## Ca$_{4}$SnS$_{5}$ [C2/m]
DFT-r2SCAN results
shear modulus G: 39 GPa
tensile modulus: 95 GPa

## Sr$_{4}$Zr$_{3}$N$_{5}$ [R$\bar{3}$m]
DFT-r2SCAN results
net spin moment: 0.00 μB/atom

## Mo$_{6}$TlB$_{6}$ [P$\bar{4}$m2]
DFT-r2SCAN results
bulk modulus B: 194 GPa

## Na$_{2}$CuIn$_{3}$Hf$_{3}$S$_{12}$ (001) surface [P$\bar{1}$], slab: large
the study of adsorption in HSE06 (starting from r²SCAN+rVV10's structures) results
ΔE$_{ads}$(CO) at the HSE06 level: -0.86 eV

## MgLi$_{2}$SiTe$_{4}$ [I$\bar{4}$2m]
r²SCAN+rVV10 results
bulk modulus B: 31 GPa

## Gd2BeO4 [Pnma]
DFT-HSE06 results
volume per atom: 13.6 Å^3/atom

## MnAlI$_{3}$ [R$\bar{3}$]
r²SCAN+U+rVV10 results
max. atomic moment: 4.62 μB
saturation magnetization: 0.00 T
lowest energy among non-FM spin configurations, referenced to FM: -3 meV per magnetic atom

## AgCuReCl$_{6}$ [R3]
DFT-HSE06 results
computed minimum direct energy gap: 2.38 eV
computed E$_{g}$ (with SOC): 2.15 eV

## Ti$_{13}$Rh$_{4}$Pt$_{15}$N$_{6}$ (111) surface [Pm$\bar{3}$m]
DFT-PBEsol results
E$_{surf}$: 2.27 J m⁻²

## ThMo$_{2}$O$_{8}$ [I4/m]
DFT-r2SCAN results
ρ: 4.36 g/cm^3
cohesive energy (E$_{coh}$): 6.32 eV per atom
experiment: ThMo2O8 (β (orthorhombic, low-temperature), Pbca): density = 5.01 g/cm³

## Ta48AuGe15 [P1]
DFT-r2SCAN results
ρ: 14.94 g/cm^3
E$_{hull}$ (compound itself excluded from the hull): 15 meV/atom
cohesive energy (E$_{coh}$): 7.23 eV per atom
electronic density of states at the Fermi level N(E$_{F}$): 0.53 per eV per atom

## MnAu3Sn4 [P63mc]
DFT-r2SCAN results
volume per atom: 23.2 Å^3/atom

## MgSe [P63/mmc]
rev-vdW-DF2 results
formation enthalpy: -1.24 eV per atom
experiment: MgSe (phase not stated): formation enthalpy = -65.2 kcal/mol, or -1.41 eV/atom (298 K)

## BaZrN2 [P4/nmm]
DFT-r2SCAN results
computed band-gap energy: 1.46 eV
experiment: band gap = 1.97 eV (polycrystal, optical absorption edge)

## Mo$_{2}$O$_{5}$(SO$_{4}$) [P$\bar{1}$]
HSE06+D3 results
formation enthalpy: -1.58 eV per atom

## Y3Sb [P42/n]
DFT-r2SCAN results
volume per atom: 30.0 Å^3/atom